DFT-r2SCAN gives monoclinic CaCu2Sn2 (C2/m) (-1.5% [001] uniaxial strain) a maximum distance from Ca to its first-shell neighbors of 3.855 Å and an average strain perpendicular to the loading direction of 0.519 %. DFT-PBEsol predicts that orthorhombic CsRb3Br3I (Amm2) has an electron effective mass of 0.36 m_0. DFT-PBEsol predicts that tetragonal Pd5SiP (P4/mmm) (remark: without LO-TO splitting) has a maximum zone-center phonon frequency (no LO-TO splitting) of 354 cm^-1. MACE-MPA-0 (machine-learned potential) gives hexagonal Zr4AsN2S (P-6m2) a volume per atom of 15.7 Å³ per atom. r2SCAN+D3(BJ) gives monoclinic Zr2PbGeS6Se2 (Cm) a unit-cell parameter a of 14.25 Å, a cell length b of 3.684 Å, a c-axis length of 10.82 Å, a crystallographic density D_x of 4.753 g/cm3, a mean nearest-neighbour distance of 2.387 Å and a lattice angle β of the conventional cell of 90.42 degrees. PET-OMat-S (machine-learned potential) predicts that orthorhombic scandium sesquiselenide (Immm) has a volume per atom of 24.8 Å³ per atom. LDA+SOC predicts that cubic Rh3Ir (Pm-3m) (+3% [001] uniaxial strain) has a DOS near E_F (about ±0.2 eV) of 1.294 states/eV per atom and an average electron speed at the Fermi level of 4.685 10⁵ m/s. DFT-PBEsol predicts that Cu3Ti-type Cu3Sn has a minimum optical phonon frequency ω_min at the Γ point (imaginary modes negative) of 91.29 cm^-1. PBEsol+SOC predicts that tetragonal LiCo2GaO4 (I-42m) has a magnetization M of 0.00 Bohr magnetons per atom. rev-vdW-DF2 gives orthorhombic stannous sulfide (Cmc2_1) (under 4 GPa pressure) a volume per atom of 22.3 Å³ per atom. Experiment gives SnS (Pnma) at ambient pressure a volume of 24.31 Å³/atom (diffraction). DFT-HSE06 gives tetragonal LiCuSc2S4 (I-42m) a theoretical direct band gap of 2.892 eV. optB88-vdW predicts that tetragonal Rb2MnCl5Br (I4mm) has a magnetization M of 0.33 Bohr magnetons per atom. rVV10 predicts that monoclinic BiP3S6 (P2_1/m) has a direction-averaged hole mass m_h (harmonic mean) of 0.721 m_0 and a highest Γ-point phonon frequency of the simulation cell of 478.1 cm^-1. SG4 gives monoclinic Cd2Ge2AsP3 (C2) (+2% [100] uniaxial strain) a theoretical band gap of 0.58 eV. rVV10 predicts that trigonal Sn2SiS2Se4 (P3m1) has a theoretical band gap of 0.15 eV. r2SCAN+D3(BJ)-ATM gives rhombohedral Au3NbSe3Te (R3m) a volume per atom of 27.9 Å³ per atom.